| Formula | Space group | Case | experiment | Theory | Remark | Result |
|---|---|---|---|---|---|---|
| orthorhombic NbZrW2C4 | #74 | Imma site ordering, fraction of unlike pairs = 62% | - | DFT-PBEsol | - | ΔE_f -0.32 eV/atom |
| TaNb2MoC4 | Cm | - | - | PBEsol+DMFT | - | long-time d-shell moment in the paramagnet (maximum over sites) 0.085 Bohr magnetons; largest equal-time local magnetic moment of any d shell 1.732 Bohr magnetons; quasi-particle mass in units of the bare band mass 1.062 |
| orthorhombic Co2Ag3Ni3 | #38 | - | - | EAM (force field) | without LO-TO splitting | highest optical phonon frequency at Γ 256 cm-1 |
| rhombohedral Hg2Cd5S4Se3 | #160 | - | - | PET-OMAD-S (machine-learned potential) | - | c44 12.68 GPa; isotropic Poisson ratio (VRH) 0.377; longitudinal acoustic velocity (polycrystalline average) 3.538 km/s; polycrystalline transverse sound velocity 1.573 km/s; θ_D from elastic constants 177.6 K |
| PdCoAuIn | Pmmm | - | - | PBEsol+SOC | - | net magnetic moment μ 0.27 μ_B/atom |
| orthorhombic HfVMo2N2 | #38 | - | - | DFT (r2SCAN) | - | mean atomic volume 12.6 A^3/atom |
| rhombohedral Bi2Sn3As6 | #160 | - | - | DFT-PBEsol | - | electronic density of states near the Fermi level (within about 0.4 eV) 0.282 states/eV per atom |
| Cd3Al2S5Se | R3 | - | - | SevenNet-l3i5 (machine-learned potential) | - | bulk modulus 38 GPa |
| Ti3GaC | Pm-3m | +3% biaxial strain in the (001) plane | - | DFT (r2SCAN) | - | density 5.007 g/cm^3; mean nearest-neighbor separation 2.265 angstrom; shortest Ti nearest-neighbour distance 2.049 angstrom; d_max from Ti to its first coordination shell 2.135 angstrom; (001) out-of-plane strain -1.166 % |
| orthorhombic tungsten tetraboride (WB4) | #71 | shear strain of +2.25% between the [100] and [010] directions | - | hybrid DFT (HSE06) | - | electronic density of states near the Fermi level (within about 0.2 eV) 0.063 states/eV per atom; energy difference ΔE with respect to the unstrained lattice 4.114 meV/atom; shearing stress 6.993 GPa |
| orthorhombic Cu2CrSiSe4 | #31 | - | - | MACE-MPA-0 (machine-learned potential) | - | ΔE_f -0.26 eV/atom |
| Ca2HfS2Se2 | I4/mmm | - | - | DFT (r2SCAN) | - | calculated minimum vertical band gap 0.744 eV |
| orthorhombic Mo5V3 | #65 | - | - | LAK | - | electronic density of states near the Fermi level (within about 0.2 eV) 0.516 states/eV per atom |
| Ni2RuTaO6 | R3 | - | - | LAK | - | net magnetic moment μ 0.10 μ_B/atom |
| monoclinic CoPt4Ni3Si4 | #6 | biaxially strained by -3% in the (001) plane | - | DFT (r2SCAN) | - | electronic density of states near the Fermi level (within about 0.4 eV) 0.263 states/eV per atom; energy difference ΔE with respect to the unstrained lattice 21.53 meV/atom; mean in-plane stress σ_∥ (positive = tensile) -9.014 GPa |
| monoclinic arsenic pentachloride (AsCl5) | #12 | under 1.5 GPa pressure | - | GW (G0W0 from r2SCAN) | - | calculated energy gap 3.04 eV |
| tetragonal bismuthyl iodide | #129 | - | volume 24.34 Å³/atom (295 K, diffraction) | HSE06+D3(BJ) | - | mean atomic volume 23.2 A^3/atom |
| tetragonal V3Al | #123 | - | - | HSEsol | - | mean atomic volume 13.2 A^3/atom |
| Be2Hg3SSe4 | I-4m2 | - | - | PET-MAD-S 1.6 (machine-learned potential) | - | mean atomic volume 23.3 A^3/atom |
| monoclinic MnFe5CoGe | #6 | - | - | DFT-PBEsol | - | mean atomic volume 11.1 A^3/atom |
| tetragonal Ba4PBiO | #107 | - | - | MACE-MPA-0 (machine-learned potential) | - | lowest Γ-point phonon frequency excluding acoustic modes (imaginary reported as negative) 31.81 cm-1 |
| α-AgGaO2 | R-3m | +1.6% uniaxial strain along [0001] | - | DFT (r2SCAN) | doubtful | hole effective mass m_h* harmonically averaged over directions 0.720 m0 |
| CdGe2O5 | P-1 | - | - | DFT (r2SCAN) | - | a-axis length 5.360 angstrom; cell parameter along the b axis 5.550 angstrom; lattice parameter c 6.933 angstrom; density 6.199 g/cm^3; mean nearest-neighbor separation 1.837 angstrom |
| GeTiSe3 | R-3 | - | - | rev-vdW-DF2 | - | mean atomic volume 22.7 A^3/atom |
| orthorhombic ordered Si0.5Sn0.5 | #58 | - | - | DFT-PBEsol | - | Voigt–Reuss–Hill shear modulus 38.56 GPa; Young's modulus E in the Hill approximation 95.96 GPa; isotropic Poisson ratio (VRH) 0.244; hardness (Vickers, empirical estimate) 5.822 GPa; longitudinal acoustic velocity (polycrystalline average) 5.000 km/s |
| orthorhombic ordered Ta0.5Nb0.5W | #47 | +3% biaxial (001) strain at constant perpendicular cell length | - | vdW-DF-cx | - | electronic density of states near the Fermi level (within about 0.2 eV) 0.765 states/eV per atom; average Fermi velocity 6.204 10⁵ m/s; energy difference ΔE with respect to the unstrained lattice 48.68 meV/atom; mean in-plane stress σ_∥ (positive = tensile) 14.55 GPa |
| monoclinic PtPdGeSi | #6 | +1% uniaxial deformation along [001] | - | AM05 | - | electronic density of states near the Fermi level (within about 0.2 eV) 0.269 states/eV per atom |
| triclinic Be2Si2P3As | #1 | P1 site ordering, fraction of unlike pairs = 58% | - | hybrid DFT (HSE06) | - | calculated energy gap 1.12 eV |
| orthorhombic Pb2MgSe3 | #71 | biaxially strained by +3% in the (001) plane | - | hybrid DFT (HSE06) | - | d_max from Se to its first coordination shell 3.164 angstrom; (001) out-of-plane strain -1.920 % |
| Nb2Co4Al3 | P-3m1 | - | - | RPA@PBEsol | doubtful: it includes the strain energy of another functional's geometry | ΔE_f -0.27 eV/atom |
| cubic RaCaScBiO6 | #216 | - | - | DFT-PBEsol | - | lowest Γ-point phonon frequency excluding acoustic modes (imaginary reported as negative) -183.9 cm-1; ε_∞ (isotropic average) 5.032; orientationally averaged refractive index in the long-wavelength limit 2.243; double refraction (n_e − n_o) 0.000 |
| RbIrSbO6 | P312 | - | - | DFT-PBEsol | doubtful | mean atomic volume 16.9 A^3/atom |